Simulation summary

CdPb₂S₂Se (I4/mmm) by DFT-r2SCAN → calculated min. direct gap 1.278 eV
cobalt aluminide (CoAl) (Pm3̄m), same cell size and shape as IrAl by DFT-PBE (remark: without LO-TO splitting) → highest phonon wavenumber at q = 0 (without LO–TO splitting) 247 cm^-1
cubic BAs (F-43m), +3% biaxial strain in the (001) plane by GFN1-xTB (tight binding) → harmonic average of the effective mass of holes over crystal directions 0.191 m₀, strain energy per atom 22.18 meV per atom, average in-plane normal stress (+ tensile, − compressive) 8.629 GPa
NaNbS₂ (P6₃/mmc), -1.5% strain applied along the [0001] axis by optB88-vdW → harmonic average of the effective mass of holes over crystal directions 0.628 m₀
As₂CSr (R3̄m) by DFT-r2SCAN → harmonic average of the effective mass of holes over crystal directions 0.256 m₀
PtRh (P4/mmm) by BLYP → average DOS within approximately ±0.4 eV of the Fermi level 1.816 states/eV per atom, alloy formation energy referenced to the Fm3̄m phases of platinum and rhodium -7.835 meV per atom
SrMg2Sb2 (P-3m1), +2% biaxial strain in the (0001) plane, other dimensions held by HSE06@PBE → calculated electronic band gap 1.38 eV
rock-salt HfN (Fm-3m) by DFT-PBEsol → bulk modulus 292 GPa [lab value: bulk modulus = 260 GPa]
kotulskite (palladium monotelluride) (P6₃/mmc) by rev-vdW-DF2 → average DOS within approximately ±0.2 eV of the Fermi level 0.505 states/eV per atom, mean Fermi speed 5.746 10⁵ m/s
CuTi (P4/mmm), same cell size and shape as TiAl by DFT-PBEsol → mean nearest-neighbour (NN) spacing 2.794 angstrom, ⟨dNN⟩ (Cu site, 12-fold coordination) 2.815 angstrom
AsBaBiMg₂ (C2/m) by optB88-vdW → conduction-band effective mass 0.07 m₀
niobium tin carbide MAX phase by AM05 → average DOS within approximately ±0.2 eV of the Fermi level 0.442 states/eV per atom
In2PSb (P3m1) by revPBE (remark: doubtful: it includes the strain energy of another functional's geometry) → formation energy per atom -0.10 eV/atom
antifluorite magnesium stannide, (001) in-plane biaxial strain of +3% by WC+SOC → calculated electronic band gap 0.00 eV [lab value: unstrained Mg2Sn (Fm-3m): band gap = 0.33 eV (0 K, indirect)]
HgN₂Sr₂ (I4/mmm) by PET-OMAD-S (machine-learned potential) → V/N 19.7 Å^3/atom
zinc-blende InP (F-43m), +0.75% biaxial strain in the (001) plane by HSE06@PBE → calculated min. direct gap 1.238 eV [lab value: unstrained InP (sphalerite, F-43m): band gap = 1.35 eV (at Γ)]
RuRh3 (Pm-3m) by DFT-PBEsol → V/N 13.5 Å^3/atom
MgGeN2 (I-42d) by DFT (LDA) → V/N 11.5 Å^3/atom
KLiTe (P4/nmm), under an applied pressure of 2 GPa by rev-vdW-DF2 (remark: doubtful) → harmonic average of the effective mass of holes over crystal directions 0.604 m₀
rocksalt calcium sulfide, (001) in-plane biaxial strain of +1.5% by DFT (LDA) → harmonic average of the effective mass of holes over crystal directions 0.459 m₀, strain energy per atom 4.934 meV per atom, average in-plane normal stress (+ tensile, − compressive) 2.348 GPa
AlBPSb (P3m1) by PET-OMAD-S (machine-learned potential) (remark: without LO-TO splitting) → highest phonon wavenumber at q = 0 (without LO–TO splitting) 653 cm^-1
rocksalt niobium monocarbide by DFT-PBEsol → lattice parameter a 4.448 angstrom, crystallographic density Dx 7.920 g/cm3, mean nearest-neighbour (NN) spacing 2.224 angstrom, mean interatomic distance between niobium and its 6 nearest neighbouring atoms 2.224 angstrom [lab value: a = 4.469 Å, density = 7.8 g/cm³ (face-centred cubic)]
CdMgSe₂ (P3m1) by DFT-PBEsol → crystallographic density Dx 4.497 g/cm3, mean nearest-neighbour (NN) spacing 2.592 angstrom, lattice parameter a 4.265 angstrom, c-axis lattice parameter 6.905 angstrom, ⟨dNN⟩ (Mg site, 4-fold coordination) 2.579 angstrom
rocksalt scandium arsenide by DFT-PBEsol → λ 0.118, electronic mean free path ℓ at 300 K 27.67 nm
α-Sn (Fd-3m) by DFT-PBE (remark: without LO-TO splitting) → highest phonon wavenumber at q = 0 (without LO–TO splitting) 174 cm^-1 [lab value: Sn (alpha-Sn, diamond structure, Fd-3m): highest zone-centre phonon = 197 cm⁻¹ (film, Raman spectroscopy)]
rutile tin dioxide, (001) in-plane biaxial strain of +1.5% by DFT-HSE06 → calculated min. direct gap 2.477 eV [lab value: SnO2 (P42/mnm): band gap = 3.5 eV (n-type electrode)]
AlInSb₂ (R3m) by PET-OMAD-S (machine-learned potential) → V/N 31.8 Å^3/atom
AgAl₂Ti (P4/mmm) by DFT-PBE → V/N 16.3 Å^3/atom
AlAs₂In₂P (I4̄m2) by PET-OMAD-S (machine-learned potential) → V/N 25.4 Å^3/atom
rocksalt calcium selenide (Fm3̄m) by DFT-PBEsol → bulk modulus 52 GPa [lab value: bulk modulus = 51 GPa (equation of state)]
MnP-type nickel monosilicide by DFT-PBEsol → lattice parameter a 5.115 angstrom, unit-cell edge length b 3.354 angstrom, c-axis lattice parameter 5.506 angstrom, crystallographic density Dx 6.102 g/cm3, mean nearest-neighbour (NN) spacing 2.264 angstrom [lab value: a = 5.175, b = 3.332, c = 5.609 Å (diffraction, on the paper's own axes), density = 5.86 g/cm³ (B31 (MnP type))]
Si2N2O (Cmc21) by AM05 → V/N 11.9 Å^3/atom [lab value: volume = 11.82 Å³/atom (diffraction)]